Task: estimate the r²SCAN result for SnGe (P6₃mc).
Answer: volume 28.7 Å³/atom

Task: estimate the mBJ result for Sr₄Sb₂O (I4/mmm) (keeping the Sr₄As₂O lattice).
Answer: calculated band-gap energy 1.31 eV

Task: estimate the PET-OMat-S (machine-learned potential) result for cotunnite-type CaH₂.
Answer: volume 11.9 Å³/atom
Experimentally, it has a volume of 12.23 Å³/atom (293 K, diffraction).

Q: What does r2SCAN+D3(BJ) give for PAsO₄ (Pnma) (-3% equibiaxial strain in (100), other strain components zero) (remark: doubtful)?
A: The hole eff. mass (directional harmonic avg.) is 2.318 m_e.

Task: estimate the PBEsol result for Cu₂InGaO₄ (P-3m1).
Answer: Voigt–Reuss–Hill shear modulus 43.62 GPa, VRH Young's modulus 118.9 GPa, elastic stiffness c11 187.6 GPa, elastic stiffness c12 85.62 GPa and elastic stiffness c13 110.5 GPa

Task: estimate the r²SCAN result for VWC2 (Pmm2).
Answer: E_f -0.16 eV per atom

Q: What does PBEsol give for LiLaIn₆ (P4/mmm) (uniaxially strained by +3% along [110]) (remark: doubtful: the k-mesh, or the interpolation on it, may be too coarse)?
A: The unit cell dimension a is 4.696 Å, the c lattice constant is 8.876 Å, the density is 7.087 g cm⁻³, the average nearest-neighbor distance is 3.151 Å, the minimum first-shell coordination distance d_min of La is 3.255 Å and the avg. transverse strain εT is -0.998 %.

Task: estimate the PBEsol+U result for SrCaFe₂O₆ (P4/mmm).
Answer: DOS near EF (about ±0.2 eV) 0.201 states/eV per atom, near-EF spin polarization 28.83 % and maximum spin magnetic moment on a single atom 3.731 Bohr magnetons

Task: estimate the PBE result for NbTi₃Si₄ (Pmmm).
Answer: DOS near EF (about ±0.2 eV) 0.613 states/eV per atom

Q: What does LDA give for Sn₂HfSiO₈ (Cmm2)?
A: The electron effective mass is 0.32 m_e.

Task: estimate the r2SCAN+D3(BJ) result for Mg₂SSe (P3m1) (uniaxial strain ∥ [0001]: +2%, transverse dimensions constant).
Answer: energy relative to the unstrained structure 2.336 meV/atom and σ (uniaxial, tension positive) 1.657 GPa

Q: What does PBEsol give for YInGa₂O₆ (P-3m1)?
A: The E_f is -2.32 eV per atom.

Task: estimate the revPBE+D3 result for SnGeO4 (P21/c) (+0.5% biaxial strain in the (001) plane).
Answer: hole eff. mass (directional harmonic avg.) 1.588 m_e

Task: estimate the PBEsol result for hcp Cd (P6₃/mmc) (-4.5% equibiaxial strain in (10-10), other strain components zero) (remark: without LO-TO splitting).
Answer: highest optical phonon frequency at Γ 128 1/cm

Q: What does PET-OMat-S (machine-learned potential) give for Ga₅NAs₄ (R3m)?
A: The E_f is -0.18 eV per atom.

Task: estimate the HSE06@PBE result for CdZn₃S₄ (P3m1).
Answer: calculated band-gap energy 2.51 eV
Experimentally, Cd0.25Zn0.75S (alloy, P63mc) has a band gap of 3.2 eV (film, optical absorption).

Task: estimate the PBE result for beta-quartz SiO₂ (uniaxial strain ∥ [0001]: -2.25%, transverse dimensions constant).
Answer: σ (uniaxial, tension positive) -4.381 GPa

Task: estimate the PBEsol result for PtIn₄ (Im-3m).
Answer: bulk modulus B0 70 GPa

Task: estimate the PET-MAD-S 1.6 (machine-learned potential) result for Ga₃ScAl₂N₆ (P31m).
Answer: volume 11.5 Å³/atom

Task: estimate the PET-OMat-S (machine-learned potential) result for Ir₂PtNiAl₄ (Pm).
Answer: volume 13.9 Å³/atom

Q: What does PBE give for NaLiTaNbO₆ (R3)?
A: The calculated smallest direct gap is 3.231 eV.

Q: What does HSE06@PBE give for MgCdZnO3 (P3m1)?
A: The calculated band-gap energy is 2.72 eV.

Q: What does PBE give for EuTlSSe (R3m)?
A: The average Fermi velocity is 1.702 10⁵ m/s and the maximum spin magnetic moment on a single atom is 6.281 Bohr magnetons.

Task: estimate the PET-OMAD-S (machine-learned potential) result for Ni₃Sb (P6₃/mmc) (+0.5% isotropic strain within the (0001) plane) (remark: without LO-TO splitting).
Answer: highest optical phonon frequency at Γ 269 1/cm

Q: What does PBE give for AuCo₄GaS₈ (F-43m) (external pressure of 4 GPa)?
A: The volume is 15.7 Å³/atom.

Task: estimate the SevenNet-l3i5 (machine-learned potential) result for NaLiFe2F6 (Amm2) (remark: doubtful: it relaxed to a cell whose proportions differ from the given one's by over 8%; without LO-TO splitting).
Answer: highest optical phonon frequency at Γ 379 1/cm

Task: estimate the PBEsol result for Sn₃GeO₈ (C2/m) (-1.5% isotropic strain within the (001) plane).
Answer: volume 11.3 Å³/atom

Task: estimate the r²SCAN result for Ti₉Nb (P-6m2) (external pressure of 5 GPa).
Answer: DOS near EF (about ±0.2 eV) 1.040 states/eV per atom

Q: What does PBE give for Hg₂MoO₄ (I4/mmm) (keeping the Hg₂CrO₄ lattice)?
A: The DOS near EF (about ±0.2 eV) is 0.331 states/eV per atom.

Task: estimate the HSEsol result for Na₃CuCl₄ (P-43m) (keeping the Na₃CuBr₄ lattice).
Answer: calculated smallest direct gap 3.257 eV

Task: estimate the PBE result for W₂CuAl₅ (P4/mmm) (+1.6% isotropic strain within the (110) plane).
Answer: volume 15.2 Å³/atom

Q: What does r2SCAN+rVV10 give for TaMoS₃Se (P3m1)?
A: The volume is 19.5 Å³/atom.